Calculated properties

## Zn2SiO4-III (Pnma)
HSE06 hybrid DFT results
theoretical lowest direct bandgap: 4.661 eV
measured: Zn2SiO4 (willemite, R-3): band gap 5.4 eV

## HfPtNi2 (P4/mmm)
HSE06 hybrid DFT results
lowest Γ-point phonon frequency excluding acoustic modes (imaginary reported as negative): 106.4 1/cm

## tetragonal TiNbSi (I4mm)
MACE-MPA-0 (machine-learned potential) results
G_VRH: 63.48 GPa
E_VRH: 166.9 GPa
polycrystalline Poisson's ratio ν (Hill average): 0.315
longitudinal wave speed cL in a polycrystal: 6.331 km/s
S-wave velocity of the polycrystalline material: 3.291 km/s
Debye temperature from elastic wave velocities: 435.6 K

## tetragonal ordered TiGe0.25Si1.75 (P4mm), same cell size and shape as W4GeSi7
HSE06 hybrid DFT results
DOS within ~0.4 eV of EF: 0.644 states/eV per atom

## tetragonal Ti2RhSi2 (P4/mbm)
r2SCAN meta-GGA results
formation energy per atom: -0.94 eV per atom

## orthorhombic InBPSb (Pmm2)
PET-OMat-S (machine-learned potential) results
remark: without LO-TO splitting
highest phonon wavenumber at q = 0 (without LO–TO splitting): 734 1/cm

## orthorhombic PdP2O6 (Pmna), uniaxial strain ε = -1.5% along [100]
r2SCANh results
theoretical bandgap energy: 3.35 eV

## α-antimony telluride, +2.4% [1-100]/[11-20] shear strain
HSE06+D3(BJ) results
remark: doubtful: the gap is so narrow that the bands may be crossed or inverted
theoretical bandgap energy: 0.03 eV
measured: unstrained Sb2Te3 (rhombohedral tetradymite-type, R-3m): band gap 0.24 eV (300 K, tunnelling spectroscopy)

## NbWMoC3 (Cm)
r2SCAN meta-GGA results
a: 7.650 angstrom
length of lattice vector b: 2.949 angstrom
lattice parameter c: 5.872 angstrom
ρ: 10.51 g cm⁻³
average distance from each atom to its closest neighbor: 2.183 angstrom
conventional-cell β: 102.9 degrees

## orthorhombic TaTi2MoCo2 (Fmm2)
HSE06 hybrid DFT results
DOS within ~0.2 eV of EF: 0.715 states/eV per atom

## trigonal ordered HgS0.8Te0.2 (P3m1)
optB88-vdW results
remark: doubtful: it includes the strain energy of another functional's geometry
formation energy per atom: -0.12 eV per atom

## Pb2Zn2S3Se (R3m)
HLE16 results
mh* (harmonic average over directions): 1.236 m₀